Calculations on Co4S5F3 (Imm2) with PBEsol yield a calculated VBM–CBM gap of 0.0 eV.
Calculations on Al4As3Sb (R3m) (+2% biaxial strain in the (0001) plane) with PBEsol0 yield a calculated VBM–CBM gap of 1.8 eV.
Calculations on MoRe3 (I4/mmm) with LDA yield a calculated VBM–CBM gap of 0.0 eV.
With r2SCAN, we obtain for GeSiO4 (No. 216) a calculated VBM–CBM gap of 5.1 eV.
Calculations on Co5Pt2Cu (No. 156) (under biaxial strain of +0.5% in the (0001) plane) with PBE yield a calculated VBM–CBM gap of 0.0 eV.
Calculations on Na3AsSe4 (No. 114) with PBE yield a calculated VBM–CBM gap of 0.5 eV.
With PBEsol, we obtain for In2GaYN4 (No. 6) (pressurized to 6 GPa) a calculated VBM–CBM gap of 0.8 eV.
Calculations on TiCo6Ge3Si3 (P-6m2) with MS2 yield a calculated VBM–CBM gap of 0.0 eV.
With WC, we obtain for Pb2TiCrO6 (P4/mmm) a calculated VBM–CBM gap of 0.0 eV.
With GW (G0W0@PBE), we obtain for ZnSiN2 (P3m1) (+2.4% biaxial strain in the (0001) plane, other dimensions held) a calculated VBM–CBM gap of 1.4 eV.
With LDA, we obtain for SnCdO2 (No. 99) a calculated VBM–CBM gap of 0.4 eV.
With PBE, we obtain for InGa3O6 (No. 146) a calculated VBM–CBM gap of 2.2 eV. In the lab, (In0.25Ga0.75)2O3 (alloy) shows a band gap of 4.55 eV (film).
Calculations on Mo3IrO8 (No. 148) with HSE06 yield a calculated VBM–CBM gap of 0.0 eV.
With LDA, we obtain for zinc-blende InP (F-43m) (-1% biaxial strain in the (001) plane) a calculated VBM–CBM gap of 0.5 eV. Experimentally, unstrained InP (sphalerite, F-43m) has a band gap of 1.35 eV (at Γ).
Calculations on YScGaN3 (No. 156) with B3LYP yield a calculated VBM–CBM gap of 2.4 eV.
Calculations on YNbO4 (P2/c) (started as Pc) with LAK yield a calculated VBM–CBM gap of 3.9 eV. Experiment gives YNbO4 (monoclinic fergusonite, C2/c) a band gap of 4.55 eV (powder, UV-vis diffuse reflectance).
With PBE0, we obtain for BeSc2P2S (No. 187) (pressurized to 3 GPa) a calculated VBM–CBM gap of 1.7 eV.
Calculations on C15 KBi2 (+3.6% biaxial strain in (001), no Poisson relaxation) with revPBE yield a calculated VBM–CBM gap of 0.0 eV. Experimentally, unstrained KBi2 (Fd-3m) has a band gap of 0 eV (a metal, no gap).
Calculations on In2GaAlS6 (P-6m2) with HSE06@PBE yield a calculated VBM–CBM gap of 1.0 eV.
With r2SCAN, we obtain for In4AlSbAs4 (No. 8) a calculated VBM–CBM gap of 0.4 eV.
Calculations on Ba4Zn2AsPBi2 (No. 8) (+3% biaxial strain in (001), no Poisson relaxation) with PBE yield a calculated VBM–CBM gap of 0.4 eV.
With PBE0, we obtain for PbTiO3 (No. 221) (at the lattice parameters of PbHfO3) a calculated VBM–CBM gap of 3.6 eV.
With PBE, we obtain for Ni3TeO6 (No. 146) a calculated VBM–CBM gap of 0.5 eV. Measurements on it find a band gap of 2.6 eV (single crystal, optical transmittance).
With mBJ, we obtain for Pb2HfTiO6 (No. 123) a calculated VBM–CBM gap of 2.3 eV.
With HSE06@PBE, we obtain for BSb (No. 187) (remark: doubtful: the step to a band edge, which was taken from another method's bands, may not hold here) a calculated VBM–CBM gap of 0.3 eV.
Calculations on MgHg2N2 (No. 164) with PBE yield a calculated VBM–CBM gap of 0.0 eV.
Calculations on a sheet of W2MoS3Se3 (+2% biaxial strain in its plane) with PBE0@PBE yield a calculated VBM–CBM gap of 2.5 eV.
Calculations on LiFeP (P4/nmm) (+1.5% uniaxial strain along [001]) with r2SCAN yield a calculated VBM–CBM gap of 0.0 eV.
With PBEsol, we obtain for Co3Pt (No. 221) (pressurized to 5 GPa) a calculated VBM–CBM gap of 0.0 eV.
Calculations on Zr2Si (No. 166) with PBE yield a calculated VBM–CBM gap of 0.0 eV. Experiment gives Zr2Si (tetragonal, I4/mcm) a band gap of 0 eV (metallic, no gap).
Calculations on a 2D sheet of Mo2SeS3 (uniaxial strain ε_xx = -0.8%, x ∥ shortest lattice vector) with PBEsol yield a calculated VBM–CBM gap of 1.7 eV.
Calculations on a sheet of InSe with r2SCAN yield a calculated VBM–CBM gap of 1.8 eV.